Simulation summary

rhombohedral AuCuTe2 (space group R-3m) (on the lattice of CuSbTe2) was studied in PBEsol, where its density of states within about 0.2 eV of the Fermi level equals 0.567 states/eV per atom and its mean Fermi velocity equals 7.632 10⁵ m/s.
Within revTPSS, tetragonal AsGa2P (space group P-4m2) (on the lattice of Al2PAs) is found to have a hole mass (harmonic mean over directions) of 0.155 m_e.
Within PBE+D3(BJ), rhombohedral In4SSe2Te (space group R3m) (-1.5% biaxial strain in the (0001) plane) is found to have a volume of 29.3 Å³/atom.
face-centered cubic cobalt metal was studied in PBE, where its density of states at the Fermi level equals 1.212 states/eV per atom, its mean Fermi velocity equals 3.762 10⁵ m/s, its spin polarisation near the Fermi level equals -74.72 %, its shear modulus (Hill average) equals 105.1 GPa, its Young's modulus (Hill average) equals 271.0 GPa and its elastic constant C11 equals 296.7 GPa. When it is measured, the Young's modulus is 199.7 GPa (β (fcc), 298 K) and the C11 is 225 GPa (298 K). When Co (P63/mmc) is measured, the shear modulus is 78 GPa.